Calculated properties

With HSE06 hybrid DFT, we obtain for orthorhombic TiTa [No. 59] an elastic Debye temperature of 301.8 K.
With DFT (PBEsol), we obtain for CoVAl [I4mm] an elastic Debye temperature of 566.5 K.
With r2SCAN meta-GGA, we obtain for Pb4Cd2Se5Te [P-3m1] an elastic Debye temperature of 196.9 K.
Calculations on orthorhombic Li₃NbS₂Se₂ [No. 35] with DFT (PBEsol) yield an elastic Debye temperature of 167.8 K.
With DFT (PBEsol), we obtain for monoclinic BaSi₄O₉ [No. 5] an elastic Debye temperature of 548.8 K.
Calculations on rhombohedral Mg₂AgO₆I [No. 146] (R3 order with 88% unlike pairs) with SevenNet-0 (machine-learned potential) yield an elastic Debye temperature of 374.2 K.
With PET-OMat-S (machine-learned potential), we obtain for monoclinic In₂B₄PSb₅ [No. 8] an elastic Debye temperature of 302.2 K.
Calculations on delta-NbNi₃ with r2SCAN meta-GGA yield an elastic Debye temperature of 440.1 K.
Calculations on MnAlSi [Pnma] with DFT (PBEsol) yield an elastic Debye temperature of 765.2 K.
With DFT (PBEsol), we obtain for tetragonal CrCu₂ [No. 139] (remark: not the ground state; doubtful) an elastic Debye temperature of 401.1 K.
Calculations on Sr3Ca3Zn2 [Pmm2] with PET-OMat-S (machine-learned potential) yield an elastic Debye temperature of 198.5 K.
With DFT (PBEsol), we obtain for BaPb3O4 [P-62c] an elastic Debye temperature of 171.1 K.
Calculations on monoclinic CaSe₂ [No. 15] with r2SCAN meta-GGA yield an elastic Debye temperature of 251.6 K.
Calculations on orthorhombic NbIr₂Co [No. 40] with r2SCAN meta-GGA yield an elastic Debye temperature of 441.8 K.
With HSE06 hybrid DFT, we obtain for orthorhombic Ni₃Au₃Ga₂ [No. 47] an elastic Debye temperature of 240.3 K.
With DFT (PBEsol), we obtain for Ni3Ga [I4/mmm] an elastic Debye temperature of 418.7 K.
With EAM (force field), we obtain for hexagonal FePdNi [No. 187] an elastic Debye temperature of 267.9 K.
With r2SCAN meta-GGA, we obtain for RbMg4PAs2 [P4/mmm] an elastic Debye temperature of 277.1 K.
With DFT (PBEsol), we obtain for tetragonal HfTiN [No. 129] (on the lattice of HfCrN) (remark: doubtful) an elastic Debye temperature of 501.7 K.
Calculations on tetragonal Ca₄SbAsBr₂ [No. 119] with r2SCAN meta-GGA yield an elastic Debye temperature of 250.2 K.
With DFT (PBEsol), we obtain for LiNbO3-type MgTiO3 [R3c] an elastic Debye temperature of 709.2 K. In the lab, MgTiO3 (R-3) shows a Debye temperature of 687 K (from elastic constants, from the density and sound velocities measured by Liebermann).
Calculations on orthorhombic Be₈ZrTa₃ [No. 69] with HSE06 hybrid DFT yield an elastic Debye temperature of 607.4 K.
Calculations on MgZn3S2Se2 [Pmm2] with DFT (PBEsol) yield an elastic Debye temperature of 295.9 K.
Calculations on orthorhombic YTiNi [No. 62] with r2SCAN meta-GGA yield an elastic Debye temperature of 253.3 K.